Computed values

Ti2CoNiSi2 in Pmn21, (100) surface, 5.5 Å film by DFT (PBE) => E_vac − E_F 4.5 eV
Ti, (11-20)-oriented film, ~7 Å thick by DFT (PBEsol) => E_vac − E_F 3.3 eV
C in R-3m, atomically thin sheet, 5L by DFT-LDA => E_vac − E_F 4.7 eV [measured: C (graphene, P63/mmc): work function 4.34 eV (monolayer, film)]
Te in P3₁21, (0001) face, t_film = 4.0 Å by HSE06 hybrid DFT => E_vac − E_F 4.4 eV [measured: Te (hexagonal, P3121): work function 4.95 eV]
YTe₃ in Cmcm, atomically thin sheet, 2L by vdW-DF-cx => E_vac − E_F 5.0 eV
CoTiSi in Pnma, (010) face, t_film = 3.7 Å by DFT (PBEsol) => E_vac − E_F 4.5 eV
Zn₃Li in P6₃/mmc, (0001) face, t_film = 6.6 Å by DFT-LDA => E_vac − E_F 4.2 eV
Sn₂InAu in P4/mmm, (110) face, t_film = 7.3 Å by r2SCAN meta-GGA => E_vac − E_F 4.2 eV
Sn₄CuPd₃ in P-3m1, (10-10) face, t_film = 10.7 Å by r2SCAN+D3(BJ)-ATM => E_vac − E_F 4.4 eV
TiW2 in P-3m1, (11-20) surface, 4.4 Å film by DFT (PBE) => E_vac − E_F 4.6 eV
MoTiN₂ in P-6m2, (11-20) face, t_film = 8.6 Å by DFT-LDA => E_vac − E_F 4.3 eV
FeAs₂ in Pnnm, (010) face, t_film = 18.0 Å by DFT (PBE) => E_vac − E_F 4.9 eV
NiAs-type CrSe, (10-10) face, t_film = 13.1 Å by DFT (PBE) (remark: not the ground state) => E_vac − E_F 4.6 eV
TiZrSi₄ in Amm2, (010) face, t_film = 9.0 Å by DFT-LDA => E_vac − E_F 4.6 eV
AlB2-type Ga₂Ca in P6/mmm, (11-20) face, t_film = 10.8 Å by r2SCAN meta-GGA => E_vac − E_F 4.1 eV
hcp Pb in P63/mmc, (0001) surface, 11.7 Å film by optB88-vdW => E_vac − E_F 3.8 eV [measured: Pb (phase not stated): work function 4.25 eV (polycrystal or average over low-index faces)]
Au₄Cr in I4/m, (110) face, t_film = 13.9 Å by RPBE => E_vac − E_F 4.4 eV
zinc-blende GaSb in F-43m, (110) surface, 6.5 Å film by SCAN => E_vac − E_F 4.7 eV [measured: work function 4.76 eV (single crystal, (110) face, p-type)]
bcc Mo, (110) face, t_film = 6.7 Å by optB86b-vdW => E_vac − E_F 4.9 eV [measured: work function 4.95 eV ((110) face)]
NiRuGe₄ in R-3m, (11-20) face, t_film = 8.1 Å by DFT (PBEsol) => E_vac − E_F 4.6 eV
Ag, (0001)-oriented film, ~14 Å thick by vdW-DF-C09 => E_vac − E_F 4.6 eV
L12 MgAg₃, (111) face, t_film = 4.8 Å by DFT (PBE) (remark: doubtful: the k-mesh, or the interpolation on it, may be too coarse) => E_vac − E_F 4.3 eV
AlNi in R-3m, (11-20) face, t_film = 5.5 Å by r2SCAN meta-GGA => E_vac − E_F 4.3 eV [measured: AlNi (CsCl structure (B2), Pm-3m): work function 4.81 eV ((110) face, photoemission low-energy cutoff)]
Sn₂Ni₃Au₂ in C2/m, (001) face, t_film = 5.0 Å by AM05 => E_vac − E_F 4.2 eV